HSE06+D3(BJ) gives HgS in C2, no. 5 a theoretical band gap of 2.05 eV. In the lab, HgS (P3221) shows a band gap of 2.0 eV.

PET-OMat-S (machine-learned potential) gives a (110)-oriented WIr surface in P4/mmm, no. 123 (9.7 Å thick film) a surface energy of 3.28 J/m2.